PBEsol+D3(BJ) run on ordered Sn₀.₅Si₀.₅O₂ in C222₁ finished: calculated largest gap near E_F = 3.057 eV, calculated ε(lowest unoccupied) − ε(highest occupied) = 3.057 eV
PBEsol run on beta-Ge₃N₄ in P6₃/m, point defect Si_Ge, on 1 of 12 sublattice sites (remark: doubtful) finished: calculated largest gap near E_F = 2.324 eV
PBEsol run on MgO in Fm-3m, N substituting for O, 1 in 16 finished: calculated largest gap near E_F = 3.899 eV, calculated ε(lowest unoccupied) − ε(highest occupied) = 0.000 eV; vs experimental value: undoped MgO (Fm-3m): band gap = 7.7 eV (approximate)
r2SCAN+D3(BJ)-ATM run on In2SeS in P1 finished: calculated largest gap near E_F = 0.894 eV, calculated ε(lowest unoccupied) − ε(highest occupied) = 0.894 eV
PBEsol run on Bi₂GeO₅ in Cmc2₁, point defect Si_Ge, on 1 of 4 sublattice sites finished: calculated largest gap near E_F = 2.414 eV, calculated ε(lowest unoccupied) − ε(highest occupied) = 2.414 eV; vs experimental value: Bi2GeO5 (orthorhombic, Cmc21): optical gap = 3.35 eV (powder, nanostructure, from absorption edge near 370 nm, nanosheet microflowers, UV-vis diffuse reflectance)
PBE run on LiNbO3-type LiTaO₃, point defect Zn_Li, on 1 of 8 sublattice sites finished: calculated largest gap near E_F = 3.453 eV, calculated ε(lowest unoccupied) − ε(highest occupied) = 0.000 eV; vs experimental value: undoped LiTaO3 (R3c): band gap = 4.7 eV
LDA run on Al4P3Sb in Amm2 finished: calculated largest gap near E_F = 0.338 eV, calculated ε(lowest unoccupied) − ε(highest occupied) = 0.338 eV
HSE06 run on GaAlO₃ in R32, neutral point defect Vac_O (site 2 of 2), supercell of 40 atoms finished: calculated largest gap near E_F = 4.300 eV, calculated ε(lowest unoccupied) − ε(highest occupied) = 4.300 eV; vs experimental value: GaAlO3 (alloy, R-3c): band gap = 6.45 eV (film, XPS energy-loss onset)
LDA run on Ba₂Sr₂MoRuO₈ in Amm2, neutral point defect Vac_Ba (site 1 of 2), supercell of 28 atoms finished: calculated largest gap near E_F = 0.378 eV, calculated ε(lowest unoccupied) − ε(highest occupied) = 0.000 eV
HSE06@PBE run on Mg2Zn5O7 in R3m, neutral Zn-on-Mg antisite (site 1 of 2), 42-atom cell finished: calculated largest gap near E_F = 2.766 eV, calculated ε(lowest unoccupied) − ε(highest occupied) = 2.766 eV
PBEsol run on MgCdZn2O4 in P3m1, neutral O vacancy (next to 1 Mg and 3 Zn), 32-atom cell finished: calculated largest gap near E_F = 0.325 eV, calculated ε(lowest unoccupied) − ε(highest occupied) = 0.325 eV
PBEsol run on LuAl₃O₆ in R3, neutral point defect Vac_Lu, supercell of 40 atoms finished: calculated largest gap near E_F = 4.888 eV, calculated ε(lowest unoccupied) − ε(highest occupied) = 0.000 eV
LDA run on HfSiC₂ in R3m, neutral point defect Vac_Hf, supercell of 28 atoms (remark: doubtful) finished: calculated largest gap near E_F = 0.529 eV
PBE0 run on pyrite-type ZnSe2 in Pa-3, neutral Se vacancy, 24-atom cell finished: calculated largest gap near E_F = 2.382 eV, calculated ε(lowest unoccupied) − ε(highest occupied) = 2.382 eV
PBE run on Ti3Sn3N8 in P-6, C substituting for N (next to 3 Ti), 12.5% C finished: calculated largest gap near E_F = 0.708 eV, calculated ε(lowest unoccupied) − ε(highest occupied) = 0.000 eV
PBE0 run on ordered Sc₀.₂₅In₀.₂₅Al₀.₅N in P2/m, neutral point defect In_Al (site 1 of 2), supercell of 32 atoms finished: calculated largest gap near E_F = 3.675 eV, calculated ε(lowest unoccupied) − ε(highest occupied) = 3.675 eV
HSE06 run on Ga3AlP2As2 in P3m1, neutral Ga vacancy (site 3 of 3), 32-atom cell finished: calculated largest gap near E_F = 1.474 eV, calculated ε(lowest unoccupied) − ε(highest occupied) = 0.000 eV
PBE+D3(BJ) run on HfZrS3Se in Pm, neutral S vacancy (site 3 of 3), 24-atom cell (remark: doubtful: the moment doesn't fit the electron count, so bands are partly filled on this k-mesh) finished: calculated largest gap near E_F = 1.046 eV, calculated ε(lowest unoccupied) − ε(highest occupied) = 0.000 eV
LDA run on WMo3S4Se4 in P3m1 finished: calculated largest gap near E_F = 0.263 eV, calculated ε(lowest unoccupied) − ε(highest occupied) = 0.263 eV
PBEsol run on Y₂Sc₃N₅ in C2/m, neutral point defect Scᵢ, supercell of 30 atoms finished: calculated largest gap near E_F = 0.555 eV, calculated ε(lowest unoccupied) − ε(highest occupied) = 0.000 eV
PBE run on InGa₂Al₃As₆ in P1 finished: calculated largest gap near E_F = 0.625 eV, calculated ε(lowest unoccupied) − ε(highest occupied) = 0.625 eV
LDA run on ordered GaP₀.₅Sb₀.₂₅As₀.₂₅ in I4̄ finished: calculated largest gap near E_F = 0.544 eV, calculated ε(lowest unoccupied) − ε(highest occupied) = 0.544 eV
HSE03 run on MnSbS3 in R-3 (remark: doubtful: the step to a band edge, which was taken from another method's bands, may not hold here) finished: calculated largest gap near E_F = 0.253 eV, calculated ε(lowest unoccupied) − ε(highest occupied) = 0.253 eV
PBE0 run on ScTaO₄ in Pc, point defect N_O (site 1 of 4), 12.5% N doping (remark: doubtful) finished: calculated largest gap near E_F = 2.696 eV
r2SCAN run on double perovskite Cs2AgInBr6 in Fm-3m (remark: doubtful) finished: calculated largest gap near E_F = 0.729 eV; vs experimental value: optical gap = 2.36 eV (powder, diffuse reflectance)
r2SCAN run on MgCd₄ZnSe₆ in Cm finished: calculated largest gap near E_F = 1.444 eV, calculated ε(lowest unoccupied) − ε(highest occupied) = 1.444 eV
AM05 run on CsNiCl₃ in P6₃/mmc, point defect Cu_Ni, 25% Cu doping finished: calculated largest gap near E_F = 3.146 eV, calculated ε(lowest unoccupied) − ε(highest occupied) = 0.111 eV; vs experimental value: undoped CsNiCl3 (P63/mmc): optical gap = 3.51 eV (powder, diffuse reflectance)
PBEsol run on VO₂ in Pnma (remark: doubtful: the moment doesn't fit the electron count, so bands are partly filled on this k-mesh) finished: calculated largest gap near E_F = 1.490 eV, calculated ε(lowest unoccupied) − ε(highest occupied) = 0.000 eV; vs experimental value: VO2 (monoclinic): band gap = 0.7 eV (semiconducting phase below 67 C)
PBEsol run on ZnF2 in Pbcn, Cu substituting for Zn, 25% Cu finished: calculated largest gap near E_F = 1.662 eV, calculated ε(lowest unoccupied) − ε(highest occupied) = 0.132 eV; vs experimental value: undoped ZnF2 (P42/mnm): band gap = 7.0 eV
PBE run on ZnSiN₂ in P3m1, point defect Cu_Zn, on 1 of 9 sublattice sites finished: calculated largest gap near E_F = 0.316 eV, calculated ε(lowest unoccupied) − ε(highest occupied) = 0.000 eV
HSE06@PBE run on ordered In₀.₅Ga₀.₅Se₀.₅Te₀.₅ in P3m1, neutral point defect Vac_Te (next to 3 Ga), supercell of 32 atoms (remark: doubtful: the step to a band edge, which was taken from another method's bands, may not hold here) finished: calculated largest gap near E_F = 0.315 eV, calculated ε(lowest unoccupied) − ε(highest occupied) = 0.315 eV
PBE run on K₃Ta₂NbO₉ in P4/mmm, neutral point defect Nb_Ta, supercell of 30 atoms finished: calculated largest gap near E_F = 1.523 eV, calculated ε(lowest unoccupied) − ε(highest occupied) = 1.523 eV